With r2SCAN+D3(BJ), we obtain for MgZrZn2(110) surface (space group Fm-3m, cubic) (6.9 Å film) a WF of 4.48 eV.
With GGA-PBEsol, we obtain for K2NaLiAg4I8 (space group P222, orthorhombic) an electron effective mass of 0.49 m₀.
Calculations on MgNiSi3 (space group I4mm, tetragonal) with PBEsol+DMFT yield a highest long-lived on-site d-electron moment in the paramagnetic (PM) phase of 0.026 μB and a maximum instantaneous local moment of a d shell of 0.935 μB.
Calculations on PdRu6 (space group C2/m, monoclinic) with SG4 yield a calculated band gap of 0.00 eV.
With r2SCAN+D3(BJ), we obtain for substitutional Nb on the Ta site (site 1 of 3) in 4H(a)-tantalum(IV) selenide (1 in 12) an a-axis lattice constant of 3.448 Å, a c of 25.63 Å, an average distance from the dopant site to its 6 nearest neighbors of 2.599 Å and an atomic volume change ΔΩ/Ω0 of -0.026 %.
With r²SCAN, we obtain for Sr2Ir2CuSi3(010) surface (space group Amm2, orthorhombic) (8.4 Å film) a surface energy per unit area of 1.32 J m⁻².
With rSCAN, we obtain for a neutral Au-site vacancy (11-fold site) in MgAu5Al (space group P4/mmm, tetragonal) (28-atom cell) a DOS within ~0.4 eV of EF of 0.287 states/eV per atom.
Calculations on Ba2TiFeO6 (space group Fm-3m, cubic) with GGA-PBEsol (remark: doubtful: the cell isn't fully relaxed) yield a DOS within ~0.4 eV of EF of 0.354 states/eV per atom, a spin polarization P close to the Fermi level of -73.11 % and a maximum spin magnetic moment on a single atom of 1.642 μB.
Calculations on neutral antisite Se on the In sublattice in InSnSe3 (space group P-1, triclinic) (30-atom cell, from the pure elements) with GGA-PBEsol yield a formation enthalpy of 1.85 eV.
Calculations on Rb4AuBr2Cl (space group P2/m, monoclinic) with DFT-LDA yield a shear modulus (VRH average) of 8.45 GPa, a modulus of elasticity (Hill average) of 22.38 GPa, a polycrystalline Poisson's ratio ν (Hill average) of 0.324, a speed of sound (longitudinal, polycrystalline) of 2.760 km s⁻¹, a vt (polycrystal) of 1.409 km s⁻¹ and a θD from the mean sound velocity of 142.6 K.
Calculations on SrMgAu2Zn2 (space group P-3m1) with rMS-RPBEl yield a DOS within ~0.2 eV of EF of 0.395 states/eV per atom.
With SOGGA, we obtain for substitutional Li on the Au site (11-fold site) in CoAu2In2 (space group P3m1, trigonal) (1 in 12) a DOS within ~0.4 eV of EF of 0.825 states/eV per atom and a maximum spin magnetic moment on a single atom of 1.247 μB.
Calculations on an atomically thin sheet of In2TeS with GGA-PBEsol (remark: doubtful) yield a valence band maximum below the vacuum level of 5.63 eV.
With r²SCAN, we obtain for substitutional Al on the Ge site (site 2 of 7) in SnGe6 (space group Imm2, orthorhombic) (1 in 24) an a-axis lattice constant of 4.098 Å, a cell length b of 28.86 Å, a c of 5.804 Å, an average distance from the dopant site to its 4 nearest neighbors of 2.471 Å and an atomic volume change ΔΩ/Ω0 of 0.165 %.
Calculations on substitutional Fe on the Ir site in TiIrCoAl (space group F-43m, cubic) (1 in 8) with r²SCAN yield a substitutional energy of 1.86 eV.
With HSE, we obtain for a (100) slab of ZrPd2Al5 (about 10 Å thick (on the ordered crystal's own axes)) a calculated band gap of 0.00 eV.
Calculations on a (110) slab of Ti3RhPt2 (about 8 Å thick ({110} on the underlying tetragonal axes), with Pd for the outermost Pt) with GGA-PBEsol yield a mean nearest-neighbour distance of 2.639 Å, a thickness excluding van der Waals radii of 6.181 Å and a distance from a substituted site to the nearest host atom in the film of 2.670 Å.
With HSE, we obtain for ZrNiGe(010) surface (space group Pnma, orthorhombic) (7.7 Å film) a DOS within ~0.2 eV of EF of 0.501 states/eV per atom.
With HSEsol, we obtain for an atomically thin sheet of MgCd2Cl6 (space group C2/m, monoclinic) (3 layers) a valence band maximum below the vacuum level of 8.87 eV.
With OFR2, we obtain for neutral interstitial Mg in Mg2OS (space group Pmmn, orthorhombic) (32-atom cell, from the pure elements) (remark: doubtful: it includes the strain energy of another functional's geometry) a formation enthalpy of 5.54 eV.
With r²SCAN, we obtain for Ba3Ag2Au2In2 (space group Cm, monoclinic) an average distance d_avg from Au to the 4 nearest atoms of 3.008 Å and an average distance d_avg from Ag to the 4 nearest atoms of 3.008 Å.
With GGA-PBEsol, we obtain for BaAg2 (space group Cmmm) an a-axis lattice constant of 4.788 Å, a cell length b of 8.300 Å and a c of 4.278 Å.
With r2SCAN50, we obtain for RbAgS3 (space group C2/c) a calculated band gap of 4.83 eV.
With GGA-PBEsol, we obtain for PtNiSb4(110) surface (space group P2/m, monoclinic) (6.3 Å film) a surface energy per unit area of 0.72 J m⁻².
Calculations on Cs2Ag2TiS4 (space group P4_2/mcm, tetragonal) with HSE yield a calculated largest gap near EF of 2.476 eV and a calculated ε(lowest unoccupied) − ε(highest occupied) of 2.476 eV. When Cs2Ag2TiS4 (P42/mcm) is measured, the band gap is 2.44 eV (optical absorption).
Calculations on Sc2MnAlC (space group C2/m) with MS-PBEl yield a calculated band gap of 0.00 eV.
Calculations on MnB2GeO6 (space group R-3, rhombohedral) with r2SCAN+rVV10 yield a maximum spin magnetic moment on a single atom of 4.454 μB.
Calculations on Ba2SrIn(100) surface (space group I-4, tetragonal) (14.1 Å film) with HSE yield a calculated band gap of 0.00 eV.
With HSE, we obtain for substitutional Br on the Cl site (next to 1 V) in K2VCl3F (space group Immm, orthorhombic) (1 in 15) (remark: not the ground state) an a-axis lattice constant of 4.162 Å, a cell length b of 5.010 Å, a c of 16.19 Å, an average distance from the dopant atom to the nearest neighboring atom of 2.683 Å and an atomic volume change ΔΩ/Ω0 of 0.804 %.
Calculations on neutral antisite Mg on the Sc sublattice in Mg2Sc3MnS8 (space group R-3m, rhombohedral) (28-atom cell) with PBEsol+DMFT yield a highest long-lived on-site d-electron moment in the paramagnetic (PM) phase of 3.645 μB and a maximum instantaneous local moment of a d shell of 3.813 μB.
With DFT-LDA, we obtain for Pb3SnS4(10-10) surface (space group R-3m, rhombohedral) (4.8 Å film) (remark: doubtful: it includes the strain energy of another functional's geometry) a surface energy per unit area of 0.42 J m⁻².
Calculations on Hf5ZrAlAs2 (space group Amm2, orthorhombic) with GGA-PBEsol yield a formation enthalpy of -0.66 eV/atom.